| Formula | Space group | Functional | Remark | E_form [eV per atom] | lab value |
|---|---|---|---|---|---|
| Heusler VNi₂Al | - | RPA@PBEsol | doubtful: it includes the strain energy of another functional's geometry | -0.38 | - |
| Cu₆InSb | P6̄m2 | PET-OMat-S (machine-learned potential) | - | 0.03 | - |
| In₅GaP₄As₂ | P3m1 | DFT (r2SCAN) | - | -0.37 | - |
| L12 AuNi₃ | - | AM05 | - | 0.08 | - |
| RuCuAl₄ | R3̄m | hybrid DFT (HSE06) | - | -0.31 | - |
| TiPdS₂ | R3̄m | DFT-PBEsol | - | -0.97 | - |
| GaTaO₄ | F4̄3m | DFT (r2SCAN) | - | -2.53 | - |
| Mg5ZnTe3Se3 | R3 | DFT-PBEsol | - | -0.93 | - |
| CaMg₃H₄N₄ | P2 | hybrid DFT (HSE06) | - | -0.62 | - |
| BaMgH₂O₂At₂ | Cm | DFT (LDA) | - | -1.80 | - |
| Ga₂AlPAs₂ | Cm | DFT (LDA) | - | -0.39 | - |
| LaPO₄ | I4₁/a | rMS-RPBEl | - | -2.86 | LaPO4 (P21/c): formation enthalpy = -1994 kJ/mol (powder, 298 K, oxide melt solution calorimetry) |
| MgAu₆In | P6̄m2 | OFR2 | - | -0.26 | - |
| ZrS | P6̄2m | BLYP | - | -1.42 | - |
| RhCuAl₂ | P6₃mc | DFT (LDA) | - | -0.56 | - |
| HfTiAuCu | P4mm | MS2 | doubtful: it includes the strain energy of another functional's geometry | -0.35 | - |